Computed values

HSE06 hybrid DFT predicts that ordered Cd0.25Zn0.75O (space group P-4m2, No. 115) has a frequency of the lowest Γ-point optical mode (negative values denote imaginary frequencies) of 72.44 cm^-1.
HSEsol gives perovskite lanthanum lutetium oxide a cell volume per atom of 14.3 Å³ per atom.
PBEsol+DMFT predicts that Ba2TiS2Te2 (space group I4/mmm, No. 139) (on the lattice of Ba2ZrS2Te2) has a maximum long-time d-shell magnetic moment in the paramagnetic phase of 0.072 μ_B, a max. instantaneous d moment of 1.475 μ_B and a mass enhancement factor of 1.063.
r2SCAN+SOC gives In2LuAlSe6 (space group R3) a formation enthalpy of -1.04 eV atom⁻¹.
HSE06 hybrid DFT predicts that Ba2SrRuO6 (space group R-3, No. 148) (remark: not the ground state) has a total magnetic moment per atom of 0.20 μB/atom.
HSE06 hybrid DFT gives NaYSeTe (space group R3m) (on the lattice of NaBiSeTe) a calculated energy band gap of 2.18 eV.
PET-MAD-S 1.6 (machine-learned potential) gives chalcopyrite AGSe (space group I-42d, No. 122) a cell volume per atom of 24.9 Å³ per atom. In the lab, AgGaSe2 (I-42d) shows a volume of 24.26 Å³/atom (diffraction).
HSE12s predicts that BaMgCu2P2 (space group P-3m1, No. 164) (remark: without LO-TO splitting) has a highest optical phonon frequency at Γ of 267 cm^-1.
DFT-LDA predicts that TiV3 (space group Cmcm, No. 63) has a density of electronic states g(E) within roughly 0.2 eV on either side of the Fermi level of 1.704 states/eV per atom.
DFT (PBEsol) predicts that HfZrO4 (space group Cmmm) (+0.5% biaxial strain in the (100) plane) (remark: without LO-TO splitting) has a highest optical phonon frequency at Γ of 772 cm^-1.
HSE06 hybrid DFT predicts that Zr2TiZn (space group P4/mmm, No. 123) (remark: without LO-TO splitting) has a highest optical phonon frequency at Γ of 220 cm^-1.
HSE06 hybrid DFT predicts that ZrNbP (space group I4/mmm, No. 139) has a formation enthalpy of -1.19 eV atom⁻¹.
r2SCAN meta-GGA predicts that BaCa2SrTaNbO9 (space group P3m1, No. 156) has a formation enthalpy of -3.12 eV atom⁻¹.
HSE06 hybrid DFT gives TiVC (space group I4_1md, No. 109) a formation enthalpy of -0.65 eV atom⁻¹.
DFT (PBEsol) gives AuAlS2 (space group R-3m, No. 166) a cell volume per atom of 19.1 Å³ per atom.
MACE-MPA-0 (machine-learned potential) gives CdSc2O (space group R3m, No. 160) a frequency of the lowest Γ-point optical mode (negative values denote imaginary frequencies) of 84.04 cm^-1.
DFT (PBEsol) predicts that BaCu3 (space group R-3m, No. 166) has a cell volume per atom of 20.6 Å³ per atom.
r2SCAN meta-GGA predicts that CoCu5 (space group P4/mmm) has a total magnetic moment per atom of 0.31 μB/atom.
PET-OMAD-S (machine-learned potential) gives CaIn2Ge2 (space group P-3m1, No. 164) a cell volume per atom of 24.5 Å³ per atom.
HSE12 gives WMo2Si6 (space group C222, No. 21) a calculated direct band gap of 1.293 eV.
BEEF-vdW predicts that Ti2Mo2S5Se3 (space group P3m1) (+1.12% shear strain between [11-20] and [1-100]) has a density of electronic states g(E) within roughly 0.4 eV on either side of the Fermi level of 0.282 states/eV per atom.
rVV10 gives ordered HfS0.5Se1.5 (space group P-3m1, No. 164) an effective mass of electrons of 0.45 m_e.
DFT (PBEsol) predicts that silver orthophosphate (space group P-3m1, No. 164) (+1% uniaxial strain along [11-20]) has an E_strain of 0.264 meV atom⁻¹ and a tension-positive uniaxial stress of 0.610 GPa.
r2SCAN meta-GGA predicts that LaYCu2S4 (space group P-3m1, No. 164) has a direction-averaged optical dielectric constant of 5.101 and a mean long-wavelength refractive index of 2.258.
BEEF-vdW gives PdPtZn10 (space group C2/m, No. 12) a density of electronic states g(E) within roughly 0.4 eV on either side of the Fermi level of 0.260 states/eV per atom.
PET-OMAD-S (machine-learned potential) gives Ti3W5 (space group Im-3m, No. 229) a shear modulus (VRH average) of 46.86 GPa, an isotropic Young's modulus in the Voigt–Reuss–Hill (VRH) scheme of 130.8 GPa, an elastic tensor component C11 of 271.2 GPa, an elastic tensor component C12 of 178.2 GPa, an elastic tensor component C44 of 47.07 GPa and a polycrystalline Poisson's ratio ν (Hill average) of 0.396.
r2SCAN meta-GGA gives SnCu (space group Cmcm, No. 63) a density of electronic states g(E) within roughly 0.2 eV on either side of the Fermi level of 0.314 states/eV per atom, an average Fermi velocity of 11.63 10⁵ m/s, a Drude ħω_p (rms average over x, y and z) of 8.402 eV, an orientation-averaged ρλ product of 9.011 10⁻¹⁶ Ω m² and an E − E(P63/mmc) of 83.64 meV atom⁻¹.
HSE06 hybrid DFT gives Ti4ZnCoN2 (space group Amm2, No. 38) (-1.2% biaxial strain in the (010) plane) a cell volume per atom of 11.6 Å³ per atom.
r2SCAN+rVV10 predicts that Ti3S2Te4 (space group P3m1, No. 156) (at 2 GPa) has an a of 3.606 angstrom, a unit-cell edge length c of 18.76 angstrom, a volumetric mass density of 5.646 g/cc, a mean NN distance of 2.596 angstrom, a shortest Ti–X distance (X in the first shell) of 2.406 angstrom and a longest Ti–X distance (X = first-shell neighbor) of 2.731 angstrom.
PBEsol+DMFT predicts that O1-nickel dioxide (space group P-3m1, No. 164) (+1.2% shear strain between [1-100] and [0001]) has a maximum long-time d-shell magnetic moment in the paramagnetic phase of 0.011 μ_B and a max. instantaneous d moment of 1.191 μ_B.
r2SCANh gives SrScInO4 (space group Cmc2_1, No. 36) (remark: doubtful: it includes the strain energy of another functional's geometry) an energy of mixing ΔE_mix (reference states: SrSc2O4 and SrIn2O4, both in space group Cmcm) of 13.71 meV atom⁻¹.
HSE06 hybrid DFT gives CdZn5S4Te2 (space group Cm, No. 8) a volumetric mass density of 4.803 g/cc, a mean NN distance of 2.423 angstrom, an a of 15.04 angstrom, a length of lattice vector b of 4.067 angstrom, a unit-cell edge length c of 9.663 angstrom and a conventional-cell β of 105.7 deg.